First-principles data

Compound & Symmetry & Theory & Remark & Result & expt. \\
\hline
zinc-blende ZnS & F-43m & Stillinger-Weber (force field) & - & cell volume per atom 19.7 A^3/atom & volume = 19.78 Å³/atom (diffraction) \\
ordered Si$_{1.5}$Ge$_{0.5}$C & P3m1 & SCAN & doubtful: it includes the strain energy of another functional's geometry & enthalpy of formation 0.20 eV/atom & - \\